First-principles data

hybrid DFT (HSE06) gives La2ThO5 (R-3m) a volume of 16 Å³/atom.
vdW-DF2 predicts that OH2BrCl3 (Cm) has a volume of 23 Å³/atom.
DFT-PBE gives PdPb5Bi4 (I4/m) a volume of 32 Å³/atom.
DFT (r2SCAN) gives K4NiO4 (P42/nmc) a volume of 18 Å³/atom.
r2SCAN+rVV10 gives Na2CdS2 (Ibam) a volume of 23 Å³/atom.
DFT (r2SCAN) gives Li2(BF4)F (I41/amd) a volume of 10 Å³/atom.
When BeO (P63mc) is measured, the volume is 6.90 Å³/atom (diffraction). DFT (r2SCAN) predicts that BeO (F-43m) has a volume of 7 Å³/atom.
r2SCAN+rVV10 gives PbZrSiO5 (C2/c) a volume of 14 Å³/atom.